First-principles data

DFT-PBEsol run on Zr2PbBaO6 (P4/mmm) (remark: doubtful) finished: volume = 14.4 Å³/atom
DFT-r2SCAN run on TiTaSi2 (Cmmm), +1.6% biaxial strain in the (010) plane finished: volume = 15.4 Å³/atom
PBE+U run on GdLiCs2Cl6 double perovskite finished: volume = 30.4 Å³/atom
DFT-PBEsol run on TaSi3C2Ge2 (P3m1) finished: volume = 14.2 Å³/atom
SevenNet-0 (machine-learned potential) run on AlScO3 (C2/m) finished: volume = 10.7 Å³/atom [experimental value: AlScO3 (Pnma): volume = 9.30 Å³/atom (293 K, diffraction)]
DFT (LDA) run on Hg2BiBr (R3m) finished: volume = 35.2 Å³/atom
r²SCAN+rVV10 run on HfPtS4 (P2/m), -2.4% biaxial strain in the (100) plane finished: volume = 20.0 Å³/atom
EAM (force field) run on Al2CoAg (R3m) finished: volume = 15.3 Å³/atom
PET-MAD-S 1.6 (machine-learned potential) run on IrSe2 (P4_2/mnm) finished: volume = 20.5 Å³/atom [experimental value: IrSe2 (Pnma): volume = 19.35 Å³/atom (diffraction)]
PBEsol+D3 run on ZnO (P63/mmc) (remark: doubtful: it relaxed to a cell whose proportions differ from the given one's by over 8%) finished: volume = 12.7 Å³/atom [experimental value: ZnO (P63mc): volume = 11.90 Å³/atom (298 K, diffraction)]
DFT-PBEsol run on Ga5AlAs6 (P3m1) finished: volume = 23.0 Å³/atom
MACE-MPA-0 (machine-learned potential) run on PbGeSSe (R3m) finished: volume = 25.4 Å³/atom
DFT-PBE run on TaNbN2 (Pmm2), +2% biaxial strain in the (001) plane finished: volume = 11.3 Å³/atom
DFT-PBEsol run on ZrWC2 (P-6m2) finished: volume = 11.6 Å³/atom
DFT-PBE run on Cd3Zn2O5 (R-3m), -1% uniaxial strain along [0001] finished: volume = 12.1 Å³/atom
Stillinger-Weber (force field) run on ZnHg5S5Se (P2) finished: volume = 24.7 Å³/atom
DFT-PBE run on Rb2Ba3Sr3 (R3m) finished: volume = 65.1 Å³/atom
PET-OMat-S (machine-learned potential) run on lonsdaleite Si, -1% uniaxial strain along [1-100] finished: volume = 20.3 Å³/atom [experimental value: unstrained Si (Fd-3m): volume = 20.02 Å³/atom (diffraction)]
SevenNet-l3i5 (machine-learned potential) run on Cd2SeTe (R3m), +1% biaxial strain in the (0001) plane finished: volume = 33.5 Å³/atom
PET-OMAD-S (machine-learned potential) run on ordered Si0.5Ge0.5 (Pmma), -3% biaxial strain in the (100) plane finished: volume = 20.4 Å³/atom
MACE-MPA-0 (machine-learned potential) run on TiLuSc2O6 (R32) finished: volume = 12.0 Å³/atom
DFT-r2SCAN run on ZrLi2SO6 (R3) finished: volume = 9.2 Å³/atom
DFT-PBEsol run on ordered W0.75Mo0.25Si2 (C2/m), -1.5% uniaxial strain along [010] finished: volume = 13.2 Å³/atom
DFT (LDA) run on Sn4Ni4AuAg (Pm) finished: volume = 16.1 Å³/atom